β-MoTe₂ was studied in DFT (LDA), where its average volume per atom equals 25 Å^3/atom. In the lab, MoTe2 (P63/mmc) shows a volume of 24.96 Å³/atom (diffraction).
Within DFT (PBE), W₄GaS₈ (space group #216) (+0.75% (001) biaxial strain) is found to have an average volume per atom of 18 Å^3/atom.
KCuNiO2 (space group Cmcm) was studied in PBE+U, where its average volume per atom equals 15 Å^3/atom.
Within PET-MAD-S 1.6 (machine-learned potential), WMoN₂ (space group #156) (+1% (101̄0) biaxial strain) is found to have an average volume per atom of 12 Å^3/atom.